DFT results

sX-LDA run on trigonal Mg2K2Si2O7 (P-31m, No. 162), (10-10) surface, 13.2 Å thick film finished: computed bandgap = 4.5 eV
hybrid DFT (HSE06) run on PdAuSnBi (P3m1), (11-20) surface, 6.4 Å film finished: computed bandgap = 0.0 eV
PBEsol+DMFT run on tetragonal Pt2CoFe (I4/mmm, No. 139), (100) surface, 3.8 Å thick film finished: computed bandgap = 0.0 eV
hybrid DFT (HSE06) run on trigonal Ru2HfSr3O9 (P-3m1, No. 164) finished: computed bandgap = 0.0 eV
hybrid DFT (HSE06) run on tetragonal RuRb2Cl4Br2 (I4/mmm, No. 139), (100) surface, 14.2 Å thick film (remark: doubtful) finished: computed bandgap = 1.5 eV
hybrid DFT (HSE06) run on Ca2MnBiO6 (C2/m), (010) surface, 5.6 Å film (remark: not the ground state) finished: computed bandgap = 1.9 eV
DFT (r2SCAN) run on monoclinic MoV2SrO8 (C2/m, No. 12) finished: computed bandgap = 0.0 eV
DFT (PBEsol) run on orthorhombic CdSr2PAs (Cmc21, No. 36), (110) surface, 12.6 Å thick film finished: computed bandgap = 0.6 eV
r2SCAN+SOC run on tetragonal AuMoTi2 (P4/mmm, No. 123), (110) surface, 9.1 Å thick film finished: computed bandgap = 0.0 eV
GW (G0W0@PBEsol) run on ilmenite-type TiSnO3, nanosheet, thickness 1 layer finished: computed bandgap = 4.6 eV [experimental value: bulk TiSnO3 (R-3): band gap = 1.82 eV (powder, diffuse reflectance)]
mBEEF run on tetragonal ZnCuMg4 (I422, No. 97), (100) surface, 9.8 Å thick film finished: computed bandgap = 0.0 eV
DFT (r2SCAN) run on tetragonal Ir2HfSc (I4/mmm, No. 139), (100) surface, 8.8 Å thick film finished: computed bandgap = 0.0 eV
rev-vdW-DF2 run on hexagonal In2TeSe (P63mc, No. 186), nanosheet, 2 monolayers finished: computed bandgap = 0.7 eV
hybrid DFT (HSE06) run on rhombohedral Au2Ti2C (R-3m, No. 166), (11-20) surface, 10.6 Å thick film finished: computed bandgap = 0.0 eV
MS-B86bl run on tetragonal In8Au (I4/mmm, No. 139), (110) surface, 13.9 Å thick film finished: computed bandgap = 0.0 eV
hybrid DFT (HSE06) run on Rb4CaCdSn2 (C2/m) (remark: doubtful: the gap is so narrow that the bands may be crossed or inverted) finished: computed bandgap = 0.1 eV